DFT results

FeBiSbTe4, sheet / DFT-PBE / magnetic moment: 0.57 Bohr magnetons per atom
MgCd2HgTe4 (Cm), -1.2% uniaxial strain along [001] / DFT-PBEsol / lattice constant a: 15.24 Å / unit cell dimension b: 4.612 Å / lattice constant c: 7.811 Å / crystal density: 5.907 g/cm^3 / average nearest-neighbour interatomic distance: 2.790 Å / shortest bond length from Te to its first coordination sphere: 2.779 Å
WS2 (P6_3/mmc), -1% uniaxial strain along [11-20] / PET-OMAD-S+D3(BJ) (machine-learned potential) (remark: without LO-TO splitting) / highest-frequency Γ mode without LO–TO splitting: 442 cm^-1 [expt.: unstrained WS2 (P63/mmc): highest zone-centre phonon = 438.3 cm⁻¹ (powder, 300 K, infrared reflectance)]
WTiS2Se2 (P3m1), at 3 GPa / rev-vdW-DF2 / atomic volume: 18.6 Å3/atom
B2 OsSi / DFT-PBE (remark: without LO-TO splitting) / highest-frequency Γ mode without LO–TO splitting: 232 cm^-1
Sr2BN2I (R-3m) / DFT-PBEsol / c33: 72.74 GPa / c44: 10.36 GPa / νH: 0.344 / polycrystalline longitudinal sound velocity: 4.052 km s⁻¹ / transverse acoustic velocity vT in polycrystalline form: 1.979 km s⁻¹ / Debye characteristic temperature from elastic data: 233.5 K
RhNi3CuAl5 (P4mm) / revTPSS / density of states within about 0.2 eV of the Fermi energy: 0.358 states/eV per atom
HfSiN2O (P21) / DFT-PBE / formation energy from the elements: -1.83 eV/atom
Bi3V3N8 (Pm), -2.4% uniaxial strain along [100], other dimensions held / DFT-PBE / total energy per atom referenced to zero strain: 2.627 meV per atom / uniaxial stress (+ tensile, − compressive): -2.080 GPa
In5Ga3Se6S2 (P3m1) / PET-MAD-S 1.6+D3(BJ) (machine-learned potential) / formation energy from the elements: -0.69 eV/atom
ordered W0.25Mo0.75S2 (Pmm2) / DFT-r2SCAN (remark: doubtful) / effective mass of electrons: 0.70 m0
MnZn3 (P4/mmm), +0.8% biaxial strain in the (001) plane / SevenNet-0 (machine-learned potential) / atomic volume: 13.9 Å3/atom [expt.: unstrained MnZn3 (Pm-3m): volume = 14.38 Å³/atom (diffraction)]
Al3O4 (Imma) / DFT-PBE / maximum distance from Al to its first-shell neighbors: 2.022 Å
Sn2BrI3 (P3m1) / PBE+D3(BJ) / atomic volume: 38.7 Å3/atom
ordered GeS0.5Se0.5, sheet, +2% uniaxial strain along a shortest lattice vector / DFT-PBEsol / E_vac − E_CBM: 3.48 eV
NaNiTaO4 (P4_322) / DFT-r2SCAN / theoretical band gap on the k-point mesh, which may exceed the true gap (0 if below 0.1 eV): 2.85 eV
TiTaNi4 (F-43m) / DFT-PBE / atomic volume: 12.8 Å3/atom
GaSe, sheet, +0.5% uniaxial strain along a shortest lattice vector / DFT-PBEsol / IP: 5.87 eV
BiSb5Se2Te7, sheet / DFT-r2SCAN / effective mass of electrons: 0.13 m0
HfV2Ni9 (R-3m) / DFT-PBE / magnetic moment: 0.07 Bohr magnetons per atom
Y3Sc2GaN6 (P2/m) / DFT-PBEsol (remark: doubtful: the gap is so narrow that the bands may be inverted) / effective mass of electrons: 0.20 m0
Hf2Mo2C3 (R3m), +3% biaxial strain in the (11-20) plane / PET-MAD-S 1.6 (machine-learned potential) / total energy per atom referenced to zero strain: 29.02 meV per atom / mean biaxial stress (tension positive): 11.97 GPa
C (Fmmm), +2% uniaxial strain along [100] / rev-vdW-DF2 / minimum optical phonon frequency ω_min at the Γ point (imaginary modes negative): 855.4 cm^-1
Mo3ReS8 (Imm2), +1.8% shear strain between [001] and [010] / PBE+D3(BJ) / average nearest-neighbour interatomic distance: 2.392 Å / shortest bond length from Mo to its first coordination sphere: 2.397 Å / maximum distance from Mo to its first-shell neighbors: 2.439 Å
vacancy-ordered double perovskite Cs2HfCl6 / HSE06@PBE / theoretical Eg: 5.81 eV [expt.: optical gap = 5.6 eV (powder, photoluminescence excitation maximum of the intrinsic 375 nm emission)]
Mg2CdZnO4 (P3m1), +2% biaxial strain in the (11-20) plane, other dimensions held / DFT-PBEsol (remark: without LO-TO splitting) / highest-frequency Γ mode without LO–TO splitting: 587 cm^-1
ReMoS2Se2 (R3m) / rev-vdW-DF2 / atomic volume: 19.2 Å3/atom
BaPbHf2O6 (Amm2) / MACE-MPA-0 (machine-learned potential) / atomic volume: 14.8 Å3/atom
SnAl2 (Immm), on the lattice of GaAl2 / DFT-PBE / average nearest-neighbour interatomic distance: 2.791 Å / mean Sn-site bond distance (CN = 12): 2.900 Å
CoPtPd2Si4 (Pm) / DFT-PBE / lattice constant a: 5.511 Å / unit cell dimension b: 3.448 Å / lattice constant c: 6.007 Å / crystal density: 8.428 g/cm^3 / average nearest-neighbour interatomic distance: 2.375 Å / ∠(a, c) of the conventional cell: 90.52 deg
TiO2(B) / optB88-vdW / atomic volume: 12.1 Å3/atom [expt.: TiO2 (P42/mnm): volume = 10.38 Å³/atom (diffraction)]
InScAl2N4 (Pmm2) / DFT-PBE / atomic volume: 12.1 Å3/atom